Calculated properties

Na4Ca2TiP4 in Cc / r2SCAN shifted to the HSE06 gap / refractive index at 589 nm (perpendicular to the bc plane) 2.96 / refractive index at 589 nm (along b) 3.02 / refractive index at 589 nm (along c) 3.06
Ba3V2O8 in R-3m / GW (G0W0 from r2SCAN) / calculated least direct gap 6.34 eV / quasiparticle weight at valence top 0.75 / quasiparticle weight at conduction bottom 0.76 / calculated band gap with spin-orbit coupling 6.14 eV / calculated least direct gap with spin-orbit coupling 6.34 eV; vs expt.: optical gap 4.0 eV (rhombohedral, fundamental absorption boundary, optical absorption), optical gap 3.57 eV (powder, diffuse reflectance edge)
WNi9Ge2 in P4/mmm / DFT (r2SCAN) / width of hyperbolic range 0.00 eV / mean interband ε2 from 800 to 2500 nm 51
MgPdCuSn in F-43m / DFT (r2SCAN) / energy of formation -0.36 eV/atom
LaZrIr2Zn in I-4m2 / DFT (r2SCAN) / mean Bader basin volume (La) 21.2 Å³ / mean Bader basin volume (Zr) 14.4 Å³ / mean Bader basin volume (Ir) 26.0 Å³ / mean Bader basin volume (Zn) 15.0 Å³
Co2AsTe in P-6m2 / DFT (r2SCAN) / mean Bader charge (Co) 0.28 e / mean Bader charge (As) -0.31 e / mean Bader charge (Te) -0.24 e
Bi2Ti3(PO4)6 in R3 / DFT (r2SCAN) / mean Bader charge (Bi) 2.11 e / mean Bader charge (Ti) 2.44 e / mean Bader charge (P) 3.89 e / mean Bader charge (O) -1.45 e
ordered Hg0.5Cd0.5Br2 in P-4m2 / r2SCAN+rVV10 / mean Bader basin volume (Hg) 25.9 Å³ / mean Bader basin volume (Cd) 21.1 Å³ / mean Bader basin volume (Br) 37.0 Å³
C26H20Mn2N4O12P2 in P-1 / r2SCAN+rVV10 / elastic constant (C44) 9.4 GPa / elastic constant (C55) 7.3 GPa / elastic constant (C66) 4.9 GPa / elastic constant (C14) 1.2 GPa / elastic constant (C15) -2.0 GPa / elastic constant (C16) -1.5 GPa
KTl2Np3O12 in R-3m / r2SCAN shifted to the HSE06 gap+SOC / refractive index at 589 nm (across c) 2.52 / refractive index at 589 nm (along c) 2.25
Zn3(BO3)2 in P-1 / DFT (r2SCAN) / nearest neighbours (B–O) 1.37 Å / nearest neighbours (Zn–O) 1.91 Å
Sr3Mn2O6 in I4/mmm / r2SCAN+U / volume 13.5 Å³/atom